First-principles data

r2SCAN meta-GGA gives Sc5MgBi3 (space group P63/mcm, #193) a volume of 23.7 Å³ per atom.

r2SCAN meta-GGA predicts that Sc4PtZn2Ga (space group R-3m, #166) has a volume of 18.2 Å³ per atom.

r2SCAN meta-GGA predicts that La2YGa (space group Cmcm, #63) has a volume of 32.2 Å³ per atom.

r2SCAN meta-GGA gives Mg6In2Al (space group P-62m) a volume of 21.9 Å³ per atom.

r2SCAN+U predicts that ferrous pyrophosphate (space group C2/m, #12) has a volume of 11.1 Å³ per atom. In experiments on Fe2P2O7 (P21/c), the volume is 11.11 Å³/atom (298 K, diffraction).

r2SCAN meta-GGA predicts that BeInAlS4 (space group I-4, #82) has a volume of 21.0 Å³ per atom.

r2SCAN+U predicts that hexagonal TlNiF3 (space group P63/mmc, #194) has a volume of 14.2 Å³ per atom.

r2SCAN meta-GGA gives V4MoRu (space group P4/mmm, #123) a volume of 13.6 Å³ per atom.

r2SCAN meta-GGA predicts that Y2ZnAs (space group Amm2, #38) has a volume of 22.8 Å³ per atom.

r2SCAN meta-GGA gives VNiPd (space group C2/m, #12) a volume of 12.8 Å³ per atom.

r2SCAN+rVV10 gives Na2LiZnBr5 (space group Cmc21, #36) a volume of 25.2 Å³ per atom.

r2SCAN+rVV10 gives RbHg5Cl11 (space group C2/m, #12) a volume of 27.0 Å³ per atom.

r2SCAN+U predicts that KNiVO4·H2O (space group Pmn21, #31) has a volume of 11.4 Å³ per atom.

r2SCAN meta-GGA predicts that Ag3VCl2F6 (space group C2/m, #12) has a volume of 16.7 Å³ per atom.

r2SCAN meta-GGA gives RbCuPdF5 (space group Imma, #74) a volume of 15.5 Å³ per atom. Measurements on RbCuPdF5 (Pnma) find a volume of 16.70 Å³/atom (diffraction).

r2SCAN meta-GGA gives MnFeRh4Al2 (space group P4/mmm) a volume of 13.4 Å³ per atom.